Ag$_2$ZrTeO$_6$ [R3, #146]; RS-DDH+SOC; computed smallest direct gap: 3.183 eV
α-B [R$\bar{3}$m, #166]; DD-RSH-CAM; computed band gap: 2.14 eV [experiment: B (phase not stated): band gap 1.5 eV (approximate)]
Mg$_2$CdZnO$_4$ [P$\bar{4}$m2, #115]; rMS-RPBEl; volume: 13.3 Å³ per atom
Li2CdSnSe4 [I-42m]; SevenNet-l3i5 (machine-learned potential); lowest optical phonon at the zone centre (negative if imaginary): 54.69 cm⁻¹
Rb$_2$PbZnF$_6$ [Fm$\bar{3}$m, #225]; r2SCAN; lattice constant a: 8.864 Å; density: 5.318 g/cm³; mean distance to the nearest neighbour: 2.288 Å; shortest distance from Rb to its first shell of neighbours: 3.139 Å; longest distance from Rb to its first shell of neighbours: 3.139 Å
Ag$_3$SeO$_4$F [P$\bar{4}$3m, #215]; r2SCAN; volume: 14.7 Å³ per atom
In3AlP2As2 [P3m1], -1.5% uniaxial strain along [1-100]; PBEsol; volume: 25.2 Å³ per atom
MgAg$_5$ [F$\bar{4}$3m, #216]; MACE-MPA-0 (machine-learned potential); lowest optical phonon at the zone centre (negative if imaginary): -44.98 cm⁻¹
CdAg [R$\bar{3}$m, #166]; PET-OMat-S (machine-learned potential); volume: 19.7 Å³ per atom [experiment: CdAg (Pm-3m): volume 18.46 Å³/atom (diffraction)]
Ca$_4$SSe$_2$Te [P$\bar{4}$m2, #115]; PBE0; computed band gap: 4.31 eV
Cd$_5$SSe$_3$Te [R3m, #160]; PBEsol; volume: 28.5 Å³ per atom
In$_4$GeS$_3$ [I4/mmm, #139]; HSE06 (remark: without LO-TO splitting); highest zone-center phonon frequency: 215 cm⁻¹
CdGaAsSe [R3m, #160]; r2SCAN; formation energy: -0.56 eV per atom
NbCr$_2$C$_2$N [Amm2, #38]; PET-OMat-S (machine-learned potential); bulk modulus: 328 GPa
MgZrNi$_2$ [Amm2, #38]; SevenNet-l3i5 (machine-learned potential); bulk modulus: 105 GPa
TiRu$_3$ [Pm$\bar{3}$m, #221]; GAM; computed band gap: 0.00 eV
Mg$_4$Pt$_3$AuGa$_2$ [C2, #5]; r2SCAN; shortest distance from Mg to its first shell of neighbours: 2.749 Å; longest distance from Mg to its first shell of neighbours: 3.262 Å
Y$_4$ZnGa$_3$ [P4/mmm, #123]; rev-vdW-DF2 (remark: doubtful: it includes the strain energy of another functional's geometry); formation energy: -0.60 eV per atom
Pb$_3$CdTeS$_3$ [Pmmm, #47]; r2SCAN; volume: 27.4 Å³ per atom
BaAlCu$_2$ [R3m, #160], keeping the BaMgCu$_2$ lattice; WC; density of states within about 0.2 eV of the Fermi level: 0.735 states/eV per atom; mean Fermi velocity: 4.492 10⁵ m/s
BaAs$_2$O$_4$ [R$\bar{3}$m, #166]; LDA; computed band gap: 2.39 eV
Ag$_2$TeI$_4$ [I4/m, #87], (100) biaxial strain, ε = -1.6%; r²SCAN+D3(BJ)-ATM; volume: 34.9 Å³ per atom
Ba3In2O6 [I4/mmm]; PBEsol; formation energy: -2.23 eV per atom
gurimite (Ba$_3$V$_2$O$_8$), at p = 12 GPa; vdW-DF3-opt1; computed smallest direct gap: 4.059 eV [experiment: Ba3V2O8 (R-3m) at ambient pressure: band gap 3.8 eV (powder, diffuse reflectance)]